First-principles data

TiTaO4 [Cmmm], neutral Ti vacancy, 24-atom cell | PBEsol | mean outward NN displacement Δr around the defect: 0.165 Å | largest host-atom relaxation distance: 0.221 Å
trigonal cesium antimony bromide [P-3m1] | revPBE+D3(BJ) | theoretical largest Eg near the Fermi energy: 2.038 eV | theoretical highest occupied to lowest unoccupied eigenvalue gap: 2.038 eV [measured: optical gap 2.52 eV (powder, absorption edge)]
ordered K0.5Li0.5Ti2O4 [F-43m], neutral vacancy on the O sublattice (3-fold site), 28-site supercell | PBE | DOS within ~0.4 eV of EF: 0.514 states/eV per atom
Si3GeSn2 [P3m1] | LDA | DOS within ~0.4 eV of EF: 0.073 states/eV per atom
VCl3 (vanadium(III) chloride), sheet | HSE06 | theoretical Eg: 2.83 eV
Ca2Pb3Sn2Sb [P-4m2] | RPBE (remark: doubtful: it includes the strain energy of another functional's geometry) | formation energy: -0.32 eV/atom
CdGe2SiTe5 [P3m1], Li dopant on a Cd site, substituted fraction x = 1/4 | rev-vdW-DF2 | unit cell dimension a: 4.130 Å | c-axis lattice parameter: 16.25 Å | ⟨dNN⟩ (dopant site, 6-fold coordination): 2.881 Å | ΔV_atom/V_atom: -1.460 %
ordered MgSi0.5Ge0.5P2 [I-4] | r2SCAN (remark: doubtful) | conduction-band effective mass: 0.38 m_e